r2SCAN+rVV10 gives double perovskite Pb2FeMoO6 a volume of 12.4 Å³/atom.
In the lab, Ag2HgSI2 (Cmc21) shows a volume of 30.60 Å³/atom (diffraction). PBE predicts that Ag2HgSI2 (Cmc21) has a volume of 32.9 Å³/atom.
r2SCAN predicts that Cs2KFe3F12 (C2/m) has a volume of 16.7 Å³/atom.
PBE gives PrDyRh2 (Fm-3m) a volume of 21.5 Å³/atom.
r2SCAN+rVV10 gives Rb2CrBr4 (Cmce) a volume of 33.1 Å³/atom.
In experiments on CaAl2 (Fd-3m), the volume is 21.49 Å³/atom (diffraction). r2SCAN gives CaAl2 (P6/mmm) a volume of 22.8 Å³/atom.
r2SCAN predicts that Cs2AgCrCl6 (R-3m) has a volume of 28.0 Å³/atom.
PBE gives ZrCo2Si4 (Cmcm) a volume of 13.9 Å³/atom.
r2SCAN gives Tl3CuF6 (C2/m) a volume of 17.1 Å³/atom.
r2SCAN+U predicts that Cr2OF5 (I-4m2) has a volume of 15.9 Å³/atom.
r2SCAN gives ScTcSi (Pnma) a volume of 16.0 Å³/atom.
r2SCANh predicts that BaPa2O6 (P6_3/mcm) has a volume of 18.8 Å³/atom.